tetragonal VFe8 (I4/mmm, tetragonal); MACE-MPA-0 (machine-learned potential); average volume per atom 12.0 A^3/atom
Sr2ZrTiO6 (P4/mmm); SevenNet-0 (machine-learned potential); average volume per atom 13.6 A^3/atom
orthorhombic HgMg2Te3 (Imm2, orthorhombic); SG4; average volume per atom 33.7 A^3/atom
C8H10N2 (P21/c); rVV10; average volume per atom 8.6 A^3/atom; vs experimental value: volume 9.35 Å³/atom (295 K, diffraction)
tetragonal CsAuSe2 (P4/mbm, tetragonal), under an applied pressure of 1.5 GPa; DFT-PBEsol; average volume per atom 29.6 A^3/atom
Sc4Ir2Mg (R-3m); DFT-PBEsol; average volume per atom 19.3 A^3/atom
cubic FeH3 (Pm-3m, cubic); rMS-RPBEl; average volume per atom 4.4 A^3/atom
monoclinic MnAlB (C2/m, monoclinic), biaxially strained by +1.2% in the (001) plane; hybrid DFT (HSE06); average volume per atom 10.3 A^3/atom
rhombohedral La2PtNi3 (R-3m, rhombohedral); r2SCAN+rVV10; average volume per atom 17.1 A^3/atom
orthorhombic IrCuAl2 (Cmme, orthorhombic), under an applied pressure of 6 GPa; DFT-PBEsol; average volume per atom 12.9 A^3/atom
monoclinic ordered BiSn0.5Ge0.5SbTe4 (Pm, monoclinic); r2SCAN+rVV10; average volume per atom 32.6 A^3/atom
In2S3 (R-3m); HSE06+D3; average volume per atom 24.2 A^3/atom; vs experimental value: In2S3 (R-3c): volume 21.83 Å³/atom (diffraction)